Simulation summary

formula & space group & case & experimental value & theory & remark & result \\
\hline
As2S3 & P-1 & +2% biaxial strain in the (001) plane, other dimensions held & unstrained As2S3 (phase not stated): band gap 2.5 eV (single crystal, indirect, optical absorption) & HSE06+D3 & - & calculated band gap 2.84 eV \\
C4H4I2HgN2 & C2/c & - & - & MS-PBEl & doubtful & hole mass (harmonic mean over directions) 0.912 m_e \\
BaHOI & P6₃mc & - & - & r2SCAN & - & calculated band gap 4.43 eV \\
Ba₄ZrTaRu₂O₁₂ & R-3m & +0.5% (0001) biaxial strain & - & PBEsol & - & largest spin moment on one atom 0.873 μB; energy relative to the unstrained cell 0.475 meV/atom; mean in-plane stress, positive in tension 1.087 GPa \\
CrSn₂TaO₈ & Immm & - & - & HSE06 & - & density 7.246 g/cm³; mean distance to the nearest neighbour 1.989 Å; lattice constant a 6.576 Å; lattice constant b 6.673 Å; lattice constant c 12.50 Å; mean distance from the Cr site to its 6 nearest neighbours 2.009 Å \\
Rb2NaBi & P63/mmc & - & - & r²SCAN+D4 & - & formation energy -0.49 eV/atom \\
AgCdInSe₃ & Cc & - & - & HSE06 & - & volume 28.6 Å³/atom \\
BaAuZn₂Ge & I4mm & - & - & PBEsol & - & volume 21.3 Å³/atom \\
Mn₃Pt & P-4m2 & uniaxial [100] strain of +0.8% & unstrained Mn3Pt (Pm-3m): volume 14.08 Å³/atom (diffraction) & PBEsol & - & volume 12.6 Å³/atom \\
C8H24In2N2 & P21/c & on the lattice of C8H24Al2N2 & - & r²SCAN+D3(BJ) & - & calculated smallest direct gap 4.610 eV \\
SrMoFeP2 & I-4m2 & - & - & PET-OMat-S (machine-learned potential) & - & shear modulus (Hill average) 27.34 GPa; Young's modulus (Hill average) 72.91 GPa; elastic constant C11 100.4 GPa; elastic constant C12 69.62 GPa; elastic constant C13 58.27 GPa; elastic constant C33 88.16 GPa \\
Fe₃Co₃Pt₂Ni₂ & P4mm & - & - & PBEsol & - & lattice constant a 2.779 Å; lattice constant c 15.17 Å; density 12.07 g/cm³; mean distance to the nearest neighbour 2.451 Å \\
RuF2Br2 & Cmmm & - & - & PBEsol & not the ground state & largest spin moment on one atom 1.541 μB \\
ZrNb₂MoC₄ & R-3m & - & - & PET-OMAD-S (machine-learned potential) & - & shear modulus (Hill average) 146.0 GPa; Young's modulus (Hill average) 371.2 GPa; elastic constant C11 451.7 GPa; elastic constant C12 161.6 GPa; elastic constant C13 197.2 GPa; elastic constant C33 417.0 GPa \\
FePt₃Pd₁₂ & P4/mmm & at p = 2.5 GPa & - & MACE-MPA-0 (machine-learned potential) & - & volume 15.0 Å³/atom \\
MnPt3Ni12 & P4/mmm & - & - & PBEsol & - & density 12.17 g/cm³; mean distance to the nearest neighbour 2.512 Å; lattice constant a 3.580 Å; lattice constant c 14.31 Å; mean distance from the Pt site to its 12 nearest neighbours 2.543 Å \\
Ag₂BiAsSe₄ & Imma & at p = 2 GPa & - & r2SCAN & - & density of states within about 0.4 eV of the Fermi level 0.115 states/eV per atom \\
TiWNiAl₅ & P2 & uniaxial [010] strain of +3% & - & r2SCAN & - & lattice constant a 4.828 Å; lattice constant b 5.460 Å; lattice constant c 4.948 Å; density 5.961 g/cm³; mean distance to the nearest neighbour 2.639 Å; shortest distance from Ni to its first shell of neighbours 2.638 Å \\
Heusler TiCo₂Ge & - & - & saturation moment per atom 0.485 μB (L2_1 Heusler, 5 K, SQUID magnetometry) & SOGGA & - & net magnetic moment 0.50 μB/atom \\
V₂SiGe & Pmmm & - & - & PET-OMAD-S (machine-learned potential) & - & bulk modulus 170 GPa \\
layered perovskite Sr₂Nb₂O₇ & Cmc2₁ & - & volume 13.58 Å³/atom (diffraction) & r2SCAN & - & volume 13.9 Å³/atom \\
Pb2MgSnS4 & R-3m & - & - & PBEsol & - & volume 23.2 Å³/atom \\
orthorhombic KCNS & - & uniaxial [100] strain of +3% & - & LDA & - & mean electron effective mass 0.81 m_e \\
TlAlPo2 & I4/mcm & +4.5% biaxial strain in the (001) plane & - & LDA & - & volume 32.6 Å³/atom \\